{"formula": "scandium manganese arsenide (Sc6MnAs2)", "sg": "No. 189", "xc": "DFT-LDA", "remark": "doubtful: it includes the strain energy of another functional's geometry", "formation energy per atom [eV per atom]": -0.75}
{"formula": "cesium rubidium platinum carbide (CsRbPtC2)", "sg": "No. 156", "case": "neutral Cs monovacancy, 30-atom cell, from the pure elements", "xc": "r²SCAN", "formation enthalpy [eV]": 1.93}
{"formula": "HgCd4S3Te2", "sg": "No. 8", "xc": "r²SCAN0", "calculated largest gap near EF [eV]": 1.184, "calculated HOMO-LUMO gap [eV]": 1.184}
{"formula": "CsHSe", "sg": "No. 160", "case": "neutral H monovacancy, 36-atom cell", "xc": "r²SCAN+D3(BJ)", "total magnetization of the cell [μ_B]": 1, "highest spin magnetic moment among all atomic sites [μ_B]": 0.869}
{"formula": "barium iridium oxide (Ba3IrO6)", "case": "(010) slab, about 12 Å thick (on the ordered crystal's own axes)", "xc": "GGA-PBEsol", "remark": "not the ground state", "net spin moment [μB per atom]": 0.28}
{"formula": "gallium selenide (Ga2Se5)", "sg": "No. 12", "case": "2D sheet, 2 layers", "xc": "HSE06+D3", "calculated E_gap [eV]": 2.21}
{"formula": "B1 UAs(001) surface", "case": "8.5 Å film", "xc": "rVV10", "net spin moment [μB per atom]": 1.23}
{"formula": "CdHg2S3", "sg": "Cc", "case": "P substituting for S (site 3 of 3), 1 in 18", "xc": "GGA-PBEsol", "substitution energy E_sub [eV]": 1.51}
{"formula": "hexagonal CdTe", "case": "Zn on the Cd site, 1 in 18", "xc": "r²SCAN+rVV10", "remark": "doubtful: it includes the strain energy of another functional's geometry", "substitution energy E_sub [eV]": 0.04}
{"formula": "Pt2Ag5 intermetallic", "sg": "No. 12", "xc": "MACE-MPA-0 (machine-learned potential)", "formation energy per atom [eV per atom]": 0.01}
{"formula": "GaIn3Te3S", "sg": "No. 8", "case": "neutral S monovacancy, 32-atom cell", "xc": "GGA-PBEsol", "calculated HOMO-LUMO gap [eV]": 0.000}
{"formula": "Ni6Zn8Ga intermetallic", "sg": "No. 148", "xc": "PET-OMat-S (machine-learned potential)", "softest optical mode frequency at q = 0 (negative if unstable) [cm⁻¹]": 38.56}
{"formula": "HfZr2Cu intermetallic", "sg": "No. 123", "xc": "r²SCAN", "cell parameter a [Å]": 3.171, "lattice parameter c [Å]": 7.951, "calculated density [g/cm^3]": 8.817, "average nearest-neighbor distance [Å]": 2.928, "shortest interatomic distance [Å]": 2.856}
{"formula": "Ru2FeAl intermetallic", "sg": "No. 123", "case": "Hg on the Al site, 1 in 8", "xc": "r²SCAN", "D(E) averaged from about 0.4 eV below to about 0.4 eV above EF [states/eV per atom]": 0.666, "spin polarization near the Fermi level [%]": 13.15, "total magnetization of the cell [μ_B]": 26.41, "highest spin magnetic moment among all atomic sites [μ_B]": 2.977}
{"formula": "Ta4FePt", "sg": "P4/mcc", "xc": "HSE", "D(E) averaged from about 0.4 eV below to about 0.4 eV above EF [states/eV per atom]": 0.653}
{"formula": "ScFe4Ga", "sg": "F-43m", "xc": "r²SCAN+rVV10", "D(E) averaged from about 0.4 eV below to about 0.4 eV above EF [states/eV per atom]": 0.773, "spin polarization near the Fermi level [%]": -35.59, "highest spin magnetic moment among all atomic sites [μ_B]": 2.561}
{"formula": "beryllium cadmium zinc sulfide (BeCdZn2S4)", "sg": "No. 8", "case": "P on the S site (site 1 of 8), 1 in 16", "xc": "r²SCAN+rVV10", "remark": "doubtful: it includes the strain energy of another functional's geometry", "substitution energy E_sub [eV]": 2.45}
{"formula": "hcp Ni", "sg": "No. 194", "experimental value": "Ni (Fm-3m): ordered moment = 0.62 μB (for Ni, neutron scattering)", "xc": "GGA-PBEsol", "D(E) averaged from about 0.4 eV below to about 0.4 eV above EF [states/eV per atom]": 1.678, "spin polarization near the Fermi level [%]": -66.43, "highest spin magnetic moment among all atomic sites [μ_B]": 0.590}
{"formula": "PdAuIn2 intermetallic", "sg": "No. 164", "xc": "BEEF-vdW", "remark": "doubtful: it includes the strain energy of another functional's geometry", "formation energy per atom [eV per atom]": -0.28}
{"formula": "AgCaAsO4(100) surface", "sg": "No. 82", "case": "11.1 Å film", "xc": "GGA-PBEsol", "ionization energy [eV]": 5.79}
{"formula": "HgCuAgGeTe4", "sg": "No. 82", "case": "neutral Te-on-Ge antisite, 32-atom cell, from the pure elements", "xc": "DFT-LDA", "remark": "doubtful: it includes the strain energy of another functional's geometry", "formation enthalpy [eV]": 0.93}
{"formula": "Zr2CoZn intermetallic", "sg": "No. 123", "xc": "r²SCAN", "D(E) averaged from about 0.4 eV below to about 0.4 eV above EF [states/eV per atom]": 0.634, "highest spin magnetic moment among all atomic sites [μ_B]": 1.587}
{"formula": "ordered Hf0.8Ti0.2N(001) surface", "sg": "No. 87", "case": "6.7 Å film", "xc": "r²SCAN", "specific surface energy [J m⁻²]": 1.58}
{"formula": "Mg6CdZnO8", "sg": "C2/m", "case": "N substituting for O (site 3 of 4), 12.5% N", "xc": "DSH", "calculated HOMO-LUMO gap [eV]": 1.528, "total magnetization of the cell [μ_B]": 1, "highest spin magnetic moment among all atomic sites [μ_B]": 0.824}